{"compound": "Mn₂GaAl", "space_group": "Pmmm", "system": "(110)-oriented surface, 6.5 Å thin film", "method": "DFT (r2SCAN)", "magnetic moment [μB/atom]": 1.66}
{"compound": "FeCoMn₂", "space_group": "F4̄3m", "system": "(110)-oriented surface, 4.0 Å thin film", "method": "r2SCAN+rVV10", "magnetic moment [μB/atom]": 3.19}
{"compound": "YSc₂In₂N₅", "space_group": "R3m", "system": "Zr dopant on an Y site, 1 of 4 replaced", "method": "revPBE", "theoretical maximum bandgap in the neighbourhood of the Fermi energy [eV]": 1.067, "theoretical energy gap between occupied and unoccupied states [eV]": 0.000}
{"compound": "Sn", "space_group": "Fm-3m", "system": "(111) surface, 5.6 Å film", "method": "DFT (PBE)", "surface energy γ [J/m2]": 0.21, "experiment": "Sn (phase not stated): mean surface energy 0.685 J/m² (at high temperature, zero creep)"}
{"compound": "Al₃InAs₄", "space_group": "P4̄3m", "method": "r2SCAN+D3(BJ)-ATM", "hole eff. mass (directional harmonic avg.) [m0]": 0.254}
{"compound": "Pb₄SnSeTe₄", "space_group": "Imm2", "system": "(100)-oriented surface, 4.6 Å thin film", "method": "DFT (PBE)", "IP [eV]": 4.53}
{"compound": "B1 CsCl", "system": "(110)-oriented surface, 7.3 Å thin film", "method": "DFT (PBEsol)", "surface energy γ [J/m2]": 0.21}
{"compound": "SnGe₂Se₃", "space_group": "Cm", "system": "(010)-oriented surface, 4.0 Å thin film", "method": "DFT (PBEsol)", "IP [eV]": 4.91}
{"compound": "BP", "system": "thin film exposing the (101̄0) face, thickness ~8 Å, In replacing the outermost B atoms", "method": "RPBE", "theoretical Eg [eV]": 0.00}
{"compound": "W₃MoSe₄TeS₃", "space_group": "Pm", "method": "DFT (PBEsol)", "hole eff. mass (directional harmonic avg.) [m0]": 0.826}
{"compound": "IrSbS", "space_group": "Pmn2₁", "method": "DFT (LDA)", "formation energy [eV/atom]": -0.56}
{"compound": "willemite-II Si₃N₄", "space_group": "I4̄3d", "system": "Bi dopant on a Si site, 1 of 12 replaced", "method": "RPBE", "net spin magnetization integrated over the cell [μB]": 0.956, "maximum spin magnetic moment on a single atom [μB]": 0.154}
{"compound": "Sn3SiGeC3", "space_group": "R3m", "system": "(11-20) surface, 3.6 Å film", "method": "hybrid DFT (HSE06)", "electron affinity (EA) [eV]": 4.12}
{"compound": "ZnSiPAs", "system": "thin film exposing the (112̄0) face, ≈8-Å-thick layer with the outermost As substituted by Bi, indices in the ordered crystal's lattice basis", "method": "hybrid DFT (HSE06)", "IP [eV]": 4.21}
{"compound": "argutite (GeO₂)", "system": "(100)-oriented surface, 8.9 Å thin film", "method": "PBE0@PBE", "IP [eV]": 10.19}
{"compound": "rhombohedral GeSe", "space_group": "R3m", "system": "nanosheet, 1 ML", "method": "vdW-DF-C09", "theoretical Eg [eV]": 2.44, "experiment": "GeSe (Pnma): band gap 1.26 eV (nanostructure, 4 layers, diffuse reflectance)"}